EuGaSn (P63/mmc): calculated and measured properties

### Volume
| source | value | notes |
|---|---|---|
| r2SCAN meta-GGA | 26.76 Å³/atom | calculated |
| measured | 26.69 Å³/atom | 292 K, diffraction |